Computed values

With r²SCAN, we obtain for Sn4Si (P3, #143) a heat of formation of 0.07 eV atom⁻¹. With r²SCAN, we obtain for Sr3WTe5 (Pmmm, #47) (remark: the magnetic order is undecided) a largest site-resolved magnetic moment of 1.73 μ_B, a spontaneous magnetization of 0.00 T, a modulus of the electron spin polarization P(EF) of 0.00 % and an energy of the lowest non-ferromagnetic order relative to the ferromagnetic state of -3 meV per magnetic atom. With r²SCAN, we obtain for Li5(B2H7)2(BH4)3 (P21/c, #14) a calculated Eg (direct) of 6.18 eV. With r2SCAN+rVV10, we obtain for PdIn2SiSe6 (P-3m1) a heat of formation of -0.40 eV atom⁻¹. Calculations on Li2FeF4 (P42/mnm) with r2SCAN+U yield a largest site-resolved magnetic moment of 3.44 μ_B, a spontaneous magnetization of 0.00 T and an energy of the lowest non-ferromagnetic order relative to the ferromagnetic state of -1 meV per magnetic atom. Calculations on double perovskite Ca2NiWO6 with r2SCAN+U yield a largest site-resolved magnetic moment of 1.71 μ_B, a spontaneous magnetization of 0.00 T and an energy of the lowest non-ferromagnetic order relative to the ferromagnetic state of -10 meV per magnetic atom. In the lab, it shows an ordered moment of 1.94 μB (for Ni, 10 K, neutron powder diffraction). Calculations on CaZnHf2N4 (R3m, #160) with r²SCAN yield a heat of formation of -1.47 eV atom⁻¹. Calculations on Al2MoO6 (Pbcm, #57) with r²SCAN yield a mass per unit volume of 2.95 g/cm^3, a formation energy ΔEcp relative to the most competing phases of 102 meV atom⁻¹ and a cohesive energy of the solid of 5.99 eV atom⁻¹. With GGA-PBEsol, we obtain for Ba3Os5O15 (P4/mbm) a K0 of 202 GPa. Calculations on Ti2NbGa (Fm-3m) with r²SCAN yield a heat of formation of -0.28 eV atom⁻¹. With r²SCAN, we obtain for BeNb3O6 (Cmc21, #36) a mass per unit volume of 5.71 g/cm^3, a formation energy ΔEcp relative to the most competing phases of 148 meV atom⁻¹, a cohesive energy of the solid of 6.59 eV atom⁻¹ and a total density of states (TDOS) at EF of 0.19 per eV per atom. With r²SCAN, we obtain for Ca2Cu2Te3 (C2/m, #12) a heat of formation of -1.10 eV atom⁻¹. With r2SCAN+rVV10, we obtain for TiAsTe (Immm, #71) a mean atomic volume of 20.0 A^3/atom. Experiment gives it a volume of 20.00 Å³/atom (153 K, diffraction). With r2SCAN+rVV10, we obtain for half-Heusler CaAuBi a modulus of rigidity (G) of 29 GPa and an elastic modulus of 75 GPa. Calculations on MnVSiO4 (Pnma, #62) with r2SCAN+U yield a spin-spiral energy gain over the lowest collinear state of 0.5 meV per magnetic atom, a magnitude of the spin-spiral wave vector q of 56 ° per nm, a modulation period of the spiral spin structure of 64 Å and an angle away from parallel or antiparallel alignment for the spiral's nearest rotating spins of 17 °. Calculations on ZrAu2AsP (P21/m, #11) with r2SCAN+rVV10 yield a mean atomic volume of 17.8 A^3/atom. With r2SCAN+rVV10, we obtain for Cu3CdSbS5 (P63/mmc, #194) a mean atomic volume of 20.0 A^3/atom. With r²SCAN, we obtain for IrZn4C3 (P1, #1) a mean atomic volume of 12.7 A^3/atom. Calculations on FeV3S4Cl4 (Cc, #9) with a test of r2SCAN+rVV10's magnetic order (no splitting calculated) (remark: not an altermagnet, but too close in energy to one to be ranked) yield an average altermagnetic splitting ⟨ΔE⟩ from HSE06 of 0.000 eV. Calculations on Li2CoNi6Ga3 (I4/mmm, #139) with r²SCAN yield a magnetic moment of 0.00 Bohr magnetons per atom. Calculations on Ni16O31F (P3m1) with r²SCAN yield a mean atomic volume of 10.3 A^3/atom. Calculations on Pd3B2 (Pmn21, #31) with r²SCAN yield a mass per unit volume of 9.36 g/cm^3, a formation energy ΔEcp relative to the most competing phases of 47 meV atom⁻¹, a cohesive energy of the solid of 5.14 eV atom⁻¹ and a total density of states (TDOS) at EF of 0.26 per eV per atom. Calculations on Sr2La4Al5OsO18 (P-3, #147) with HSE yield a largest site-resolved magnetic moment of 1.37 μ_B, a spontaneous magnetization of 0.00 T and an energy of the lowest non-ferromagnetic order relative to the ferromagnetic state of -27 meV per magnetic atom. With r²SCAN, we obtain for YCoRu (Imma, #74) a heat of formation of -0.23 eV atom⁻¹. With r2SCAN+rVV10, we obtain for PtSnS2 (Pmn21, #31) a calculated energy band gap of 0.00 eV. Calculations on the (01-11) surface plane of mercury telluride (HgTe) (P-3m1, #164) with r2SCAN+rVV10 (remark: perhaps lowered by a distortion) yield a surface energy per unit area of 0.17 J/m^2. With r²SCAN, we obtain for Ti4GeSi7 (I212121, #24) a mean atomic volume of 14.2 A^3/atom. With HSE, we obtain for Fe3Ga5O12 (P-3m1, #164) a calculated Eg (direct) of 3.22 eV. Calculations on W5AuBi (P4mm) with r²SCAN yield a mass per unit volume of 16.90 g/cm^3, a formation energy ΔEcp relative to the most competing phases of 52 meV atom⁻¹, a cohesive energy of the solid of 6.46 eV atom⁻¹ and a total density of states (TDOS) at EF of 0.42 per eV per atom. Calculations on Ca2TiGeO6 (P21/c, #14) with r²SCAN yield a heat of formation of -2.98 eV atom⁻¹. Calculations on Sn3Si3Bi (P-3m1, #164) with r²SCAN yield a mean atomic volume of 27.6 A^3/atom. Calculations on Mo3MnC2 (Pc, #7) with r²SCAN yield a K0 of 253 GPa.